TiIrO4 in Cmmm, neutral Ir vacancy, 24-atom cell, from the pure elements
functional: DFT-PBE
defect formation enthalpy ΔH<sub>f</sub>: 3.0 eV

Zn<sub>4</sub>S<sub>3</sub>O in No. 215
functional: BLYP
atomic volume: 19 Å³ per atom

Sn<sub>2</sub>Ge<sub>2</sub>SeTe<sub>3</sub> in No. 8
functional: DFT-PBE
enthalpy of formation: -0.2 eV/atom

Pb<sub>3</sub>SSe<sub>2</sub> in No. 71, (0 1 0) surface plane, 12.1 Å thick layer
functional: DFT-PBEsol
ionisation energy: 4.4 eV

Si<sub>3</sub>Ge in No. 115
functional: hybrid DFT (HSE06)
calculated bandgap energy: 0.9 eV

Au<sub>2</sub>O<sub>3</sub> in No. 43, (0 1 0) surface plane, 12.8 Å thick layer
functional: DFT-PBE
remark: doubtful: it includes the strain energy of another functional's geometry
surface energy per unit area: 1.1 J m-2

Cd<sub>3</sub>HgTe<sub>4</sub> in No. 215
functional: DFT-PBEsol
atomic volume: 34 Å³ per atom

Heusler LiAg2In in Fm-3m
functional: DFT (LDA)
density of states N(E) averaged over approximately E<sub>F</sub> ± 0.4 eV: 0.291 states/eV per atom

tetragonal ZrO<sub>2</sub>, (1 0 0) surface plane, 10.8 Å thick layer
functional: DFT (r2SCAN)
ionisation energy: 6.0 eV

CsICl2 in R-3m
functional: DFT-PBEsol
remark: doubtful: it includes the strain energy of another functional's geometry
enthalpy of formation: -1.3 eV/atom
lab value: formation enthalpy -511 kJ/mol (powder, reaction calorimetry with aqueous silver nitrate)

ZnO, (110) film, about 9 Å thick, with Mg for the outermost Zn
functional: DFT-PBEsol
ionisation energy: 4.3 eV

ThGe<sub>2</sub> in No. 65, (1 0 0) surface plane, 8.0 Å thick layer
functional: r2SCAN+D3(BJ)-ATM
remark: doubtful: it includes the strain energy of another functional's geometry
surface energy per unit area: 1.3 J m-2

rutile SnO<sub>2</sub>, (0 0 1) surface plane, 9.6 Å thick layer
functional: PBE+D3
ionisation energy: 6.6 eV
lab value: SnO2 (P42/mnm): ionisation energy 8.6 eV

LiCuCl2 in P3m1
functional: DFT-PBE
a-axis length: 3.877 Å
lattice parameter c: 6.274 Å
D<sub>calc</sub>: 2.875 g/cm³
mean NN distance: 2.356 Å
mean Li–neighbor distance (4 nearest neighbors): 2.376 Å

TlGa3Ge4Te4 in Cm, sheet, 2 layers
functional: hybrid DFT (HSE06)
remark: doubtful: the step to a band edge, which was taken from another method's bands, may not hold here
calculated bandgap energy: 0.5 eV

Ta<sub>2</sub>NbVO<sub>10</sub> in No. 6
functional: DFT-PBE
atomic volume: 17 Å³ per atom